Simulation summary

At the LDA level, a sheet of BiSb3Se2Te4 (Cm) (1 layer) shows a valence band maximum below the vacuum level of 5.24 eV. At the LDA level, the (0001) surface of A-type Y2O3 (P-3m1) (17.7 Å film) shows a surface energy σ of 1.12 J/m². In experiments on Y2O3 (cubic, Ia-3), the mean surface energy is 1.66 J/m² (surface enthalpy). According to PBE, TiNbN2 (P-6m2, no. 187) has a volume of 10.2 A^3/atom. According to LDA, a Se atom occupying a Br lattice site (Se_{Br}) in RbPb2PBr2 (P-6m2, no. 187) (with 12.5% selenium) (remark: doubtful: the moment doesn't fit the electron count, so bands are partly filled on this k-mesh) has a calculated largest Eg near the Fermi energy of 0.385 eV and a calculated HOMO-LUMO energy gap ΔEHL of 0.000 eV. According to r²SCAN, the (11-20) surface of InGaPSb (P3m1) (4.2 Å film) has a calculated VBM–CBM gap of 1.61 eV. At the PW91 level, the (110) zincblende AlP surface (d_slab = 9.7 Å) (remark: doubtful: it includes the strain energy of another functional's geometry) shows a surface energy σ of 0.95 J/m². According to PBEsol, a N atom occupying a C lattice site (N_{C}) in Si3C (Pmn21, no. 31) (1 out of 8) has a lattice constant a of 3.378 angstrom, a lattice parameter b of 5.748 angstrom, a unit-cell parameter c of 6.014 angstrom, a mean distance between the dopant and its 4 nearest neighbours of 1.937 angstrom and a ΔV_atom/V_atom of -0.318 %. At the PBEsol level, the (010) SiO2 surface (Cc, no. 9) (d_slab = 8.7 Å) shows a calculated direct band gap of 1.724 eV. Experiment gives bulk SiO2 (P42/mnm) an optical gap of 8.75 eV (single crystal, 290 K, optical absorption threshold). According to MACE-MPA-0 (machine-learned potential), FeCl3 (P312, no. 149) (remark: doubtful: it includes the strain energy of another functional's geometry) has a ΔEf of -0.80 eV/atom. In the lab, FeCl3 (molysite, R-3) shows a formation enthalpy of -399.5 kJ/mol (298.15 K). According to PBE, K (Im-3m, no. 229) has a lattice constant a of 5.239 angstrom. When it is measured, a = 5.321 Å (cI2, 298 K). At the PBE level, a slab cut parallel to the (110) plane of NiAl (slab thickness of about 12 Å) shows a lattice constant a of 2.893 angstrom, a lattice parameter b of 4.091 angstrom, a mean nearest-neighbour distance of 2.474 angstrom and an out-of-plane distance between the outermost atoms of 10.39 angstrom. According to revPBE, the (0001) surface of AuAg3 (P63/mmc) (7.1 Å film) (remark: doubtful) has an average DOS within approximately ±0.2 eV of the Fermi level of 0.474 states/eV per atom. According to PBE, Co4CuSi7 (P-43m, no. 215) has an average DOS within approximately ±0.4 eV of the Fermi level of 0.481 states/eV per atom and an enthalpy of mixing ΔH_mix from the Fm-3m end members CoSi2 and CoCu2 of -24.24 meV per atom. According to SevenNet-l3i5 (machine-learned potential), MnFeGe2 (P21, no. 4) (remark: without LO-TO splitting) has an ω_max(Γ) of 275 cm⁻¹. According to PET-OMat-S+D3(BJ) (machine-learned potential), BiSbSeTe2 (C2/m, no. 12) (remark: without LO-TO splitting) has an ω_max(Γ) of 167 cm⁻¹. According to SCAN, a neutral Ge interstitial in diamond-cubic Ge (Fd-3m) (32-atom cell) (remark: doubtful: the moment doesn't fit the electron count, so bands are partly filled on this k-mesh) has a net spin magnetic moment per cell of 1.107 μ_B and a highest spin magnetic moment among all atomic sites of 0.075 μ_B. According to PBE, SbGe2 (P2, no. 3) has a volume of 22.8 A^3/atom. At the MACE-MPA-0 (machine-learned potential) level, Hf substituting for Mn in MnB2 (P6/mmm) (1 in 8) shows a substitution energy of -0.90 eV. At the SevenNet-l3i5 (machine-learned potential) level, MgHg2Te3 (I-4m2, no. 119) (remark: without LO-TO splitting) shows an ω_max(Γ) of 232 cm⁻¹. According to PBE, a Mo atom occupying a Bi lattice site (Mo_{Bi}) in LiBiF6 (R-3, no. 148) (1 out of 4) has a lattice constant a of 5.396 angstrom, a unit-cell parameter c of 14.12 angstrom, a mean distance between the dopant and its 6 nearest neighbours of 1.864 angstrom and a ΔV_atom/V_atom of 0.056 %. According to PBE, the (110) TaV4 surface (C2/m, no. 12) (d_slab = 12.2 Å) has a surface energy σ of 2.45 J/m². At the optB86b-vdW level, the (100) BaFeCoAs2 surface (I-4m2, no. 119) (d_slab = 7.8 Å) (remark: doubtful) shows an average DOS within approximately ±0.2 eV of the Fermi level of 1.083 states/eV per atom. At the LDA level, the (11-20) wurtzite InAs surface (P63mc, no. 186) (d_slab = 6.4 Å) shows a surface energy σ of 0.64 J/m². As measured, InAs (F-43m) has a surface energy of 0.43 J/m² (single crystal, (110) face, indentation). According to PBEsol, a neutral Cu interstitial in rock-salt TlCl (Fm-3m) (32-atom cell) has a largest displacement magnitude among host-lattice atoms of 0.421 angstrom. At the PBEsol level, the (010) surface of HfTiN (Cmmm) (11.2 Å film) shows a surface energy σ of 2.85 J/m². According to MACE-MPA-0 (machine-learned potential), NiAs-type SnCu (P63/mmc) has a volume of 19.4 A^3/atom. In experiments on SnCu (P63/mmc), the volume is 19.33 Å³/atom (diffraction). According to HSE06, β-quartz BeF2 has a calculated VBM–CBM gap of 10.43 eV. According to r2SCAN+rVV10, a neutral Mg vacancy (V_{Mg}) (next to 2 Au and 10 Mg) in Mg5Au (R32, no. 155) (in the magnesium-rich limit, using a cell of 24 atoms) (remark: doubtful: it includes the strain energy of another functional's geometry) has a defect formation energy of 0.85 eV. At the PBE level, the (100) rutile SnO2 surface (d_slab = 7.2 Å) shows a valence band maximum below the vacuum level of 7.98 eV. Experiment gives SnO2 (P42/mnm) an ionisation energy of 8.6 eV. At the r²SCAN level, the (110) surface of YPtSb (F-43m) (6.9 Å film) (remark: doubtful) shows a vacuum work function of 3.67 eV. According to revPBE, the (001) surface of rock-salt YBi (Fm-3m) (12.7 Å film) (remark: doubtful: it includes the strain energy of another functional's geometry) has a surface energy σ of 0.40 J/m². According to HSE06, the (100) surface of Al3PAs2 (I-4m2) (5.9 Å film) has a calculated VBM–CBM gap of 0.91 eV.